First-principles data

* chalcopyrite AgGaS2 [I-42d], -1% biaxial strain in the (001) plane: PET-OMAD-S (machine-learned potential) volume 20.8 A^3/atom; vs experiment: unstrained AgGaS2 (I-42d): volume = 21.30 Å³/atom (diffraction)
* Nb2Ru4CuAl3 [Amm2], +1.6% biaxial strain in the (010) plane: r²SCAN volume 14.6 A^3/atom
* PbZnSSe [P3m1, #156], under uniaxial strain of +1.5% in the [11̄00] direction: PBE0@PBE (remark: doubtful: the step to a band edge, which was taken from another method's bands, may not hold here) calculated band gap E_g 0.89 eV
* Ta₂O₅ (tantalum pentoxide) [Cmmm, #65]: GGA-PBEsol (remark: without LO-TO splitting) highest Γ-point phonon frequency 855 cm-1
* Ti₃Co₃Ge₂Si [P6̄, #174], under biaxial strain of +2% in the (0001) plane: GGA-PBEsol electronic density of states near the Fermi level (within about 0.2 eV) 0.927 states/eV per atom, strain energy 8.534 meV/atom, direction-averaged in-plane stress σ_ip (positive for tension) 4.850 GPa
* NiCu2Zn [P4/mmm], at 4.5 GPa: GGA-PBEsol (V − V_0)/V_0 -2.487 %
* RbLuSe₂ [R3̄m, #166], ε = +3% along [0001], all other strain components zero: GGA-PBE calculated band gap E_g 2.03 eV
* RuFeIn₂ [P4/mmm, #123], pressure: 6 GPa: GGA-PBE volume 15.9 A^3/atom